DFT results

Q: What does GGA-PBE give for VNb2MoSi8 (No. 123)?
A: The density of states within about 0.4 eV of the Fermi level is 0.305 states/eV per atom.

Task: estimate the revPBE result for Ru3Co2NiCu2 (No. 21) (remark: doubtful: it includes the strain energy of another functional's geometry).
Answer: formation energy 0.26 eV per atom

Task: estimate the DFT-LDA result for LiCdF3 (No. 221).
Answer: volume 9.3 Å³ per atom

Q: What does GGA-PBEsol give for zinc-blende ZnS (No. 216) (-2% [111] uniaxial strain)?
A: The lowest optical phonon at the zone centre (negative if imaginary) is 283.5 cm⁻¹.

Task: estimate the GGA-PBE result for KLaHf2O6 (No. 38) (relaxed from orthorhombic Amm2).
Answer: calculated smallest direct gap 3.833 eV

Q: What does WC give for MnFeCo4Ni2 (No. 156) ((0001)-plane biaxial strain: +1%)?
A: The density of states within about 0.2 eV of the Fermi level is 1.116 states/eV per atom, the spin polarisation near the Fermi level is -32.26 % and the largest spin moment on one atom is 2.446 μB.

Task: estimate the GGA-PBE result for NiHf2 (Fm-3m) (remark: without LO-TO splitting).
Answer: highest zone-center phonon 189 cm⁻¹

Task: estimate the GGA-PBEsol result for Cd6S5Se (No. 156).
Answer: density 4.975 g/cm³, mean distance to the nearest neighbour 2.536 Å, lattice constant a 4.159 Å, lattice constant c 20.36 Å and mean distance from the Cd site to its 4 nearest neighbours 2.547 Å

Task: estimate the GGA-PBE result for FeCoNi (No. 156).
Answer: lattice constant a 4.002 Å, lattice constant c 2.438 Å, density 8.517 g/cm³ and mean distance to the nearest neighbour 2.410 Å

Q: What does SevenNet-l3i5+D3(BJ) (machine-learned potential) give for rutile SnO2?
A: The lowest optical phonon at the zone centre (negative if imaginary) is 98.59 cm⁻¹.

Task: estimate the PET-OMAD-S (machine-learned potential) result for B2 W0.5Mo0.5 (No. 221) (-4.5% [111] uniaxial strain).
Answer: energy relative to the unstrained cell 31.89 meV/atom and uniaxial stress, positive in tension -15.83 GPa

Task: estimate the DFT-LDA result for ordered In0.25Ga0.75N (No. 156) (-2.4% [0001] uniaxial strain).
Answer: calculated band gap 0.57 eV
In the lab, In0.25Ga0.75N (alloy, P63mc) shows a band gap of 2.55 eV (film, 105 nm, 295 K, optical transmission).

Q: What does GGA-PBE give for Ga3Ni2 (No. 164)?
A: The resistivity times mean free path, ρλ (along c) is 18.41 10⁻¹⁶ Ω m².

Q: What does r2SCAN meta-GGA give for moganite (SiO2) (C2/c) (+2% uniaxial strain along [001], other dimensions held)?
A: The energy relative to the unstrained cell is 0.532 meV/atom and the uniaxial stress, positive in tension is 1.103 GPa.

Q: What does PET-OMat-S (machine-learned potential) give for ordered CdS0.5Se0.5 (No. 115) (+3% equibiaxial strain in (001), other strain components zero)?
A: The lowest optical phonon at the zone centre (negative if imaginary) is 51.30 cm⁻¹.

Q: What does PET-OMAD-S (machine-learned potential) give for Si2CGe (Cm) (-2.4% uniaxial strain along [100])?
A: The energy relative to the unstrained cell is 5.692 meV/atom and the uniaxial stress, positive in tension is -4.936 GPa.

Q: What does GGA-PBEsol give for rutile CoF2?
A: The formation energy is -1.62 eV per atom.
Measurements on CoF2 (P42/mnm) find a formation enthalpy of -159 kcal/mol (single crystal, 298 K).

Task: estimate the r2SCAN meta-GGA result for Cs3LaBr6 (No. 225) (lattice fixed to that of Cs3YBr6).
Answer: electron effective mass 0.44 electron masses

Q: What does r2SCAN meta-GGA give for ordered Ti0.5Hf0.5O2 (No. 216) ((001)-plane biaxial strain: +1%)?
A: The energy relative to the unstrained cell is 0.992 meV/atom and the mean in-plane stress, positive in tension is 0.596 GPa.

Q: What does PET-OMat-S (machine-learned potential) give for Cu2ZnSnSe4 (No. 42)?
A: The volume is 23.9 Å³ per atom.
As measured, Cu2ZnSnSe4 (I-42m) has a volume of 22.93 Å³/atom (diffraction).

Q: What does WC give for ordered Sn0.5Ge0.5Se0.5Te0.5 (No. 6)?
A: The calculated smallest direct gap is 0.575 eV.

Task: estimate the GFN1-xTB (tight binding) result for hexagonal diamond (C).
Answer: shear modulus (Hill average) 513.4 GPa, Young's modulus (Hill average) 1164 GPa, elastic constant C11 1258 GPa, elastic constant C12 215.1 GPa, elastic constant C13 94.82 GPa and elastic constant C33 1437 GPa
In experiments on C (diamond, Fd-3m), the shear modulus is 535 GPa (Voigt-Reuss-Hill average) and the Young's modulus is 1200 GPa (298 K).

Task: estimate the GGA-PBE result for Co4SnP8 (No. 88).
Answer: lattice constant a 12.47 Å and lattice constant c 5.136 Å

Task: estimate the GGA-PBEsol result for Rb2CuBiF6 (P4/mmm).
Answer: volume 18.7 Å³ per atom

Q: What does PBE+D3(BJ) give for ordered WReS2Te0.5Se1.5 (No. 6)?
A: The lattice constant a is 5.614 Å, the lattice constant b is 3.217 Å, the lattice constant c is 12.60 Å, the density is 8.999 g/cm³, the mean distance to the nearest neighbour is 2.448 Å and the β of the conventional cell is 90.32 °.

Q: What does GGA-PBEsol give for NaMgBO3 (C2/c) (-0.5% uniaxial strain along [100])?
A: The electron effective mass is 0.46 electron masses.

Q: What does GGA-PBEsol give for MgCuPBr (Pmm2)?
A: The calculated band gap is 0.00 eV.

Task: estimate the GGA-PBEsol result for GaAlNP (No. 25) (+0.75% [100] uniaxial strain).
Answer: lattice constant a 3.515 Å, lattice constant b 3.530 Å, lattice constant c 4.873 Å, density 3.892 g/cm³, mean distance to the nearest neighbour 2.067 Å and shortest distance from Al to its first shell of neighbours 1.966 Å

Q: What does r2SCAN meta-GGA give for A15 V3Si (No. 223)?
A: The density of states within about 0.2 eV of the Fermi level is 1.427 states/eV per atom.

Q: What does DFT-LDA give for TiMoS4 (P-6m2) (+2.25% shear strain between [11-20] and [1-100])?
A: The calculated band gap is 0.00 eV.

Q: What does SevenNet-l3i5 (machine-learned potential) give for wurtzite ZnO (No. 186) (-2% [1-100] uniaxial strain)?
A: The volume is 12.3 Å³ per atom.
When unstrained ZnO (P63mc) is measured, the volume is 11.90 Å³/atom (293 K, diffraction).

Task: estimate the WC result for bct Sn (No. 139) (starting from the Immm structure) (remark: doubtful: it includes the strain energy of another functional's geometry).
Answer: energy relative to the β-tin structure 24.20 meV/atom